DFT results

formula & symmetry & system & functional & remark & result & expt. \\
\hline
SrPdH6 & R-3m, rhombohedral & - & WC & - & volume per atom 9.9 A^3/atom & - \\
C6H8FNS2 & P41 & - & SevenNet-0+D3(BJ) (machine-learned potential) & - & heat of formation -0.16 eV per atom & - \\
LiNi2As2 & I4/mmm & - & PET-OMat-S (machine-learned potential) & - & minimum optical phonon frequency ω_min at the Γ point (imaginary modes negative) 76.42 1/cm & - \\
PbCdZn2Se4 & P3m1 & - & HSE06 & - & computed smallest direct gap 2.081 eV; harmonic mean of the directional hole effective masses 0.666 m_e & - \\
HfPdCuIn & F-43m, cubic & - & HSE06 & - & heat of formation -0.57 eV per atom & - \\
Nb2PdSe4 & C2/m & - & PET-MAD-S 1.6 (machine-learned potential) & - & heat of formation -0.83 eV per atom & - \\
V4ZnC2As & P-6m2, hexagonal & - & PBEsol & - & volume per atom 11.6 A^3/atom & - \\
MgCd3SeTe3 & Amm2, orthorhombic & - & PET-MAD-S 1.6 (machine-learned potential) & - & heat of formation -0.75 eV per atom & - \\
Mn2Fe5Co3 & P2/m, monoclinic & - & r2SCAN & doubtful: it includes the strain energy of another functional's geometry & heat of formation 0.28 eV per atom & - \\
CCl3F3Pb & C2/m, monoclinic & - & r²SCAN+rVV10+SOC & - & heat of formation -1.19 eV per atom & - \\
Sr2ScAgO6 & Fm-3m & - & LDA & doubtful & electron effective mass m* 0.45 m_e & - \\
Au3TeO3F3 & R3, rhombohedral & - & PBEsol & without LO-TO splitting & top zone-centre optical mode 513 1/cm & - \\
Ba2Pt2Pd2Sb3 & I-4m2 & - & HSE06 & - & density of electronic states g(E) within roughly 0.2 eV on either side of the Fermi level 0.304 states/eV per atom & - \\
Ga3In2 & R-3m, rhombohedral & - & BLYP & - & density of electronic states g(E) within roughly 0.2 eV on either side of the Fermi level 0.390 states/eV per atom & - \\
Sc3Au2Ag & P4/mmm & - & r²SCAN+rVV10 & - & volume per atom 19.4 A^3/atom & - \\
TiPd6Ge6 & P6/mmm, hexagonal & - & r2SCAN & - & volume per atom 16.1 A^3/atom & - \\
Ti3InN & Pm-3m, cubic & - & r2SCAN & - & heat of formation -0.98 eV per atom & - \\
PbHgSe2 & P3m1, trigonal & - & mTASK & - & electron effective mass m* 0.19 m_e & - \\
corundum-type diindium trioxide & - & -4.5% [1-100] uniaxial strain & r2SCAN & - & electron effective mass m* 0.19 m_e & unstrained In2O3 (cubic, Ia-3): electron mass 0.3 m_e \\
Fe2CuAlC & P4/mmm, tetragonal & - & LDA & without LO-TO splitting & top zone-centre optical mode 739 1/cm & - \\
FeCo7 & Fm-3m & - & r2SCAN & - & volume per atom 10.9 A^3/atom & - \\
NbRu5PtAl5 & I-4m2, tetragonal & - & SevenNet-l3i5 (machine-learned potential) & - & volume per atom 14.2 A^3/atom & - \\
InB3N2P2 & Pmm2 & - & mBJ & - & median optical excitation energy 2.650 eV & - \\
CdGeP2 & P-4m2 & - & HSE06 & - & computed smallest direct gap 0.534 eV & CdGeP2 (I-42d): band gap 1.72 eV \\